{"formula": "monoclinic Ni3Sb4", "sg": "C2/m, No. 12", "xc": "PET-OMat-S (machine-learned potential)", "volume [A^3/atom]": 18.9}
{"formula": "rhombohedral ScGeBiTe4", "sg": "R3m, No. 160", "xc": "LDA", "volume [A^3/atom]": 28.8}
{"formula": "rhombohedral AlScN2", "sg": "R-3m, No. 166", "xc": "MACE-MPA-0+D3(BJ) (machine-learned potential)", "volume [A^3/atom]": 9.7}
{"formula": "B1 lead telluride", "lab value": "volume 33.61 Å³/atom (298 K, diffraction)", "xc": "PBE", "volume [A^3/atom]": 35.4}
{"formula": "ZrGa3", "sg": "I4/mmm", "lab value": "volume 17.21 Å³/atom (diffraction)", "xc": "PBEsol", "volume [A^3/atom]": 16.9}
{"formula": "L12 Au3Pt", "xc": "PBEsol", "volume [A^3/atom]": 16.7}
{"formula": "cubic SnGe", "sg": "F-43m, No. 216", "xc": "LDA", "volume [A^3/atom]": 27.3}
{"formula": "monoclinic Sb4SeS3Te2", "sg": "Pm, No. 6", "xc": "PBE+D3(BJ)", "volume [A^3/atom]": 26.4}
{"formula": "Fe", "sg": "Fd-3m", "lab value": "Fe (Im-3m): volume 11.64 Å³/atom (10 K, diffraction)", "xc": "PET-OMat-S (machine-learned potential)", "volume [A^3/atom]": 12.0}
{"formula": "tetragonal lithium gallate", "sg": "P4_12_12, No. 92", "lab value": "LiGaO2 (Pna21): volume 10.75 Å³/atom (diffraction)", "xc": "PBEsol", "volume [A^3/atom]": 11.4}
{"formula": "alpha-quartz silica", "sg": "P3_221, No. 154", "lab value": "volume 12.62 Å³/atom (diffraction)", "xc": "PBEsol", "volume [A^3/atom]": 12.9}
{"formula": "monoclinic Sc2YLaO6", "sg": "Cm, No. 8", "xc": "SevenNet-l3i5 (machine-learned potential)", "volume [A^3/atom]": 13.6}
{"formula": "rhombohedral BeSiCTe", "sg": "R3m, No. 160", "xc": "PBE+D3(BJ)", "volume [A^3/atom]": 16.0}
{"formula": "monoclinic FeCrB8", "sg": "P2/m, No. 10", "xc": "MACE-MPA-0 (machine-learned potential)", "volume [A^3/atom]": 7.3}
{"formula": "CuAu-ordered Ga2AsP", "sg": "P-4m2, No. 115", "xc": "revPBE", "volume [A^3/atom]": 23.0}
{"formula": "Sn4Se5S3", "sg": "P1", "xc": "PET-MAD-S 1.6 (machine-learned potential)", "volume [A^3/atom]": 30.3}
{"formula": "monoclinic ZnMg2Cl6", "sg": "C2/m, No. 12", "xc": "PBE+D3", "remark": "doubtful: the cell isn't fully relaxed", "volume [A^3/atom]": 22.2}
{"formula": "tetragonal HgMgLi2", "sg": "P4/mmm, No. 123", "xc": "AM05", "volume [A^3/atom]": 18.6}
{"formula": "monoclinic Mo2W2S5Se3", "sg": "Cm, No. 8", "xc": "r²SCAN+D3(BJ)", "volume [A^3/atom]": 18.9}
{"formula": "orthorhombic VTiHf2O8", "sg": "C222, No. 21", "xc": "LDA", "volume [A^3/atom]": 12.1}
{"formula": "hexagonal Co3Mn3As2P", "sg": "P-6, No. 174", "xc": "MACE-MPA-0 (machine-learned potential)", "volume [A^3/atom]": 12.6}
{"formula": "cubic ZnLi2Ge", "sg": "F-43m, No. 216", "lab value": "volume 14.28 Å³/atom (diffraction)", "xc": "PBEsol", "volume [A^3/atom]": 14.2}
{"formula": "monoclinic Si2GeO6", "sg": "C2, No. 5", "xc": "SevenNet-0+D3(BJ) (machine-learned potential)", "volume [A^3/atom]": 13.0}
{"formula": "tetragonal VCu2LiS4", "sg": "P-42m, No. 111", "xc": "PET-OMAD-S (machine-learned potential)", "volume [A^3/atom]": 20.7}
{"formula": "L12 Pt3Pd", "xc": "PBEsol", "volume [A^3/atom]": 14.9}
{"formula": "tetragonal PbMg4Ba2Sb3", "sg": "P-4m2, No. 115", "xc": "PBEsol", "volume [A^3/atom]": 29.5}
{"formula": "NdYTa2O8", "sg": "P2", "xc": "PBEsol", "volume [A^3/atom]": 12.5}
{"formula": "monoclinic HgZnCd4Te6", "sg": "Pm, No. 6", "xc": "PBEsol", "volume [A^3/atom]": 33.3}
{"formula": "monoclinic AlGa2In2P2As3", "sg": "Cm, No. 8", "xc": "r2SCAN", "volume [A^3/atom]": 23.8}
{"formula": "In2AlAs3", "sg": "I-4m2", "xc": "PBEsol", "volume [A^3/atom]": 26.3}
{"formula": "GdLaO3", "sg": "P3m1", "xc": "PBEsol", "volume [A^3/atom]": 14.9}
{"formula": "monoclinic Y3Na3Se5S", "sg": "Cm, No. 8", "xc": "PBEsol", "volume [A^3/atom]": 24.4}